PET-OMAD-S (machine-learned potential) run on InAl5As3Sb3 (No. 156), -0.5% biaxial strain parallel to (11-20) finished: average volume per atom = 27 Å³ per atom
PBEsol run on CuYIn (No. 194) finished: heat of formation = -0.4 eV per atom
PBEsol run on FrTl2NbS4 (No. 121), ε_[110] = -1.6%, uniaxial finished: computed VBM–CBM gap = 2.3 eV
r²SCAN+SOC run on MgHg3S2Se2 (R3m) (remark: doubtful: it includes the strain energy of another functional's geometry) finished: heat of formation = -0.4 eV per atom
AM05 run on V2Al3Zn3 (No. 21) finished: density of states within about 0.4 eV of the Fermi energy = 0.795 states/eV per atom, spin polarisation in the vicinity of the Fermi level = -1.47 %, maximum local spin moment = 0.325 μ_B
PET-OMAD-S (machine-learned potential) run on rhombohedral BaTiO3, at p = 16 GPa finished: average volume per atom = 12 Å³ per atom; vs experiment: BaTiO3 (R3m) at ambient pressure: volume = 12.84 Å³/atom (diffraction)
r2SCAN run on B4P2AsSb (No. 25), at p = 20 GPa finished: distance from P to its farthest first-shell neighbor = 1.942 Å, (V − V0)/V0 = -10.63 %
r2SCAN run on ScAl2N3 (No. 119), at p = 10 GPa finished: (V − V0)/V0 = -4.783 %
PBEsol run on MoCo2B2 (I4/mmm) finished: lowest zone-center optical phonon frequency (negative if imaginary) = 132.8 cm^-1, ρph(300 K) in the ab plane = 26.39 micro-ohm cm, ρph(300 K) along c = 10.92 micro-ohm cm, e-ph coupling constant = 0.417, electron MFP at 300 K = 4.372 nm
BLYP run on Na2BaSiSe4 (No. 121) finished: CBM effective mass = 0.46 m₀
r2SCAN run on BaMg2AgGa (I4mm), on the lattice of BaMg2InGa finished: ρph(300 K) in the ab plane = 67.93 micro-ohm cm, ρph(300 K) along c = 45.51 micro-ohm cm, e-ph coupling constant = 0.719, electron MFP at 300 K = 3.758 nm
PBEsol run on InGa2Al3As6 (No. 156), under biaxial strain of +4.5% in the (0001) plane, other dimensions fixed finished: E_strained − E_unstrained = 44.74 meV/atom, mean in-plane stress σ∥ (positive = tensile) = 6.091 GPa
r2SCAN run on CsGaCdBr6 (No. 149) finished: average volume per atom = 38 Å³ per atom
PET-OMAD-S (machine-learned potential) run on CaRuZn2 (No. 123) finished: heat of formation = -0.1 eV per atom
r2SCAN run on LiAg2Al3Te6 (No. 157) finished: heat of formation = -0.4 eV per atom
MS-B86bl run on TaSi2C3 (I-4m2) finished: heat of formation = 0.1 eV per atom
PBEsol run on Si3C2 (No. 8), -0.8% biaxial strain parallel to (001) finished: density of states within about 0.2 eV of the Fermi energy = 0.143 states/eV per atom, E_strained − E_unstrained = 1.278 meV/atom, mean in-plane stress σ∥ (positive = tensile) = -2.196 GPa
PBEsol run on CaTaN2 (No. 166) finished: heat of formation = -1.4 eV per atom; vs experiment: formation enthalpy = -643.7 kJ/mol (powder, high-temperature oxide melt drop solution calorimetry)
r2SCAN run on LaIrSi3 (No. 107) finished: lowest zone-center optical phonon frequency (negative if imaginary) = 113.9 cm^-1
PBEsol run on ScInAl2N4 (No. 115), +1.2% biaxial strain parallel to (100) (remark: without LO-TO splitting) finished: highest Γ-point phonon frequency = 725 cm^-1
HSE06 run on La2Pt2Al (No. 71) finished: heat of formation = -1.2 eV per atom
TPSS run on Cs2YAgBr6 (No. 225) (remark: doubtful: it includes the strain energy of another functional's geometry) finished: heat of formation = -1.7 eV per atom
HSE06 run on PbCd5Se6 (No. 12), at the lattice parameters of PbSn5Se6 (remark: doubtful: a control may not isolate what it is meant to, or may not be quite as described) finished: computed VBM–CBM gap = 1.3 eV
r2SCAN run on InGa2AlN2As2 (No. 8) finished: density of states within about 0.2 eV of the Fermi energy = 0.057 states/eV per atom